First-principles data

orthorhombic beryllium silicon nitride (010) in Pna2₁, no. 33 by r2SCAN+rVV10 → surface energy 2.81 J/m^2
RbGaSn in P6₃/mmc, no. 194 by the relaxation of a second structure type (r2SCAN+rVV10) → change in DFT band gap on going to the half-Heusler structure -0.18 eV, volume change on transformation to the half-Heusler structure -9.0 %
NbAsTe in Immm, no. 71 by the RPA on the bulk modulus (on r2SCAN's orbitals) → bulk modulus in the random-phase approximation 96.2 GPa
TaS (tantalum monosulfide) in R3̄m, no. 166 by r2SCAN+rVV10 → magnetic moment per atom 0.00 μB/atom
zinc metagermanate ilmenite by AFQMC on cohesion (with the RPA's size correction) → cohesive energy from auxiliary-field quantum Monte Carlo 4.55 eV atom⁻¹, relative correlation contribution to the cohesive energy 42.6 %
orthorhombic silicon diarsenide by r2SCAN+rVV10 → formation energy per atom -0.10 eV atom⁻¹ [experiment: formation enthalpy -0.03835 eV/atom (298 K, direct synthesis drop calorimetry)]
Y₃CoO₆ in Cmc2₁, no. 36 by r²SCAN → site magnetic moment (max.) 2.71 μ_B, volume magnetization μ0M 0.35 T, energy gain of the FM state over the most stable alternative spin configuration 1 meV per magnetic atom
CdSb₂O₆ (0001) in P3̄1m, no. 162 by r²SCAN (remark: may be polar) → surface energy 1.74 J/m^2
HfNb2C3 in P-3m1 by r²SCAN → bulk modulus B 289 GPa
Sr₂RuNbO₆ in I4/m, no. 87 by r²SCAN → formation energy per atom -2.69 eV atom⁻¹
tetragonal spinel cupric chromite by r2SCANh → calculated Eg^dir 1.56 eV, mass density 5.50 g cm⁻³, E_compound − E_competing phases 7 meV per atom [experiment: density 5.4 g/cm³ (tetragonal spinel)]
MnNi₃Ge₂ in P2₁/m, no. 11, double counting: fixed, bands: r2scan, kelvin: 600 by r2SCAN+DMFT at 600 K with a fixed double counting, paramagnetic → PM-state E_gap (DMFT) 0.0 eV, local magnetic moment at long times in dynamical mean-field theory 3.07 μ_B, maximum DMFT instantaneous local moment √⟨m_z²⟩ 3.34 μ_B
Hf₆InN in R3̄, no. 148 by r²SCAN → formation energy per atom -0.55 eV atom⁻¹
PdTl₂ in I4/mcm, no. 140 by r²SCAN → magnetic moment per atom 0.00 μB/atom
Sc₂Ni₃Ga₅ (010) in Cmc2₁, no. 36, non-spin-polarized by r²SCAN → WF 4.57 eV
HfNb5C6 in C2/m by derived from r2SCAN and from the RPA on formation and cohesion (on r2SCAN's orbitals) → unsigned error in the DFT E_form relative to RPA 0.022 eV atom⁻¹
Ca₃N₂ (tricalcium dinitride) in P3̄m1, no. 164 by AFQMC on cohesion (against r2SCAN) → cohesive energy correction ΔE_coh from AFQMC -0.27 eV atom⁻¹
TiNbIr₂ in P4/mmm, no. 123 by r²SCAN → cell volume per atom 15.4 Å³/atom
Tc₃Co (303̄1) in P6₃/mmc, no. 194 by r²SCAN → WF 4.82 eV
Na₂Mo₃Te₃O₁₆ in C2, no. 5 by r²SCAN → cell volume per atom 14.1 Å³/atom [experiment: volume 14.07 Å³/atom (293 K, diffraction)]
ZrOTe in P4/nmm, no. 129 by HSE06 → calculated band-gap energy 1.29 eV
Y₂Mo₂O₇ in I4₁/a, no. 88 by r2SCAN+U → cell volume per atom 12.4 Å³/atom [experiment: Y2Mo2O7 (Fd-3m): volume 12.17 Å³/atom (diffraction)]
SnTe₅ in P2/m, no. 10 by GGA-PBEsol → shear modulus G 12 GPa, modulus of elasticity in tension 33 GPa
La6OsO12 in R-3 by r²SCAN → bulk modulus B 129 GPa
hexagonal gadolinium indate by HSE06 → calculated band-gap energy 3.47 eV
CoPt₃ (221) in Pm3̄m, no. 221 by r²SCAN → WF 5.08 eV
La2Co2O3Te2 in I4/mmm, (105) surface by r²SCAN → surface energy 0.54 J/m^2
Sc₂Cu₂In in P4/mbm, no. 127 by r2SCAN+rVV10 → cell volume per atom 17.7 Å³/atom
InGeSe in R3̄m, no. 166 by HSE06 → calculated band-gap energy 0.75 eV
AgInTeSe in Cc by r2SCAN+rVV10 → shear modulus G 13 GPa, modulus of elasticity in tension 36 GPa
TlAg₂GaSe₄ in I4̄, no. 82 by HSE06+D3 → formation energy per atom -0.37 eV atom⁻¹
C15 ZrMo₂ (111) by r²SCAN → WF 3.09 eV